formula  space group  case  theory  remark  E_form [eV per atom]  experimental value
HfSnS4  No. 24  -  DFT (r2SCAN)  -  -0.99  -
Cu2Pt3  No. 164  -  DFT-PBE  -  0.13  -
Pb2NbSnO6  No. 123  -  DFT (r2SCAN)  doubtful: it includes the strain energy of another functional's geometry  -1.86  -
Tl2CdGeTe4  No. 121  -  DFT-PBE  -  -0.27  -
ThCo2  No. 227  -  SevenNet-0 (machine-learned potential)  -  -0.24  -
yttrium tantalate  No. 14  -  MS2  doubtful: it includes the strain energy of another functional's geometry  -3.35  YTaO4 (M' monoclinic, P2/c): formation enthalpy -2067 kJ/mol (powder, 298 K, oxide melt solution calorimetry with literature oxide enthalpies)
NaCrWS4  No. 10  -  MACE-MPA-0 (machine-learned potential)  -  -0.70  -
CoNi3  No. 65  -  PET-OMat-S (machine-learned potential)  -  0.01  -
SrEuP2  No. 189  -  PBE+U  -  -1.08  -
In2CoF4  No. 139  -  DFT-PBEsol  -  -1.55  -
MoHfP2  No. 164  -  MACE-MPA-0 (machine-learned potential)  -  -0.83  -
Al3PN2  No. 36  -  DFT-PBEsol  -  -1.08  -
SnGe  No. 194  -  DFT-PBE  -  0.20  -
Mg3MnZn2O6  No. 156  P3m1 site ordering, fraction of unlike pairs = 12%  DFT-PBE  doubtful: it includes the strain energy of another functional's geometry  -2.02  -
MoZrTiS6  -  two-dimensional (2D) nanosheet  PW91  -  -1.18  -
Cs2LiAlI6  No. 123  -  PET-OMAD-S (machine-learned potential)  -  -1.20  -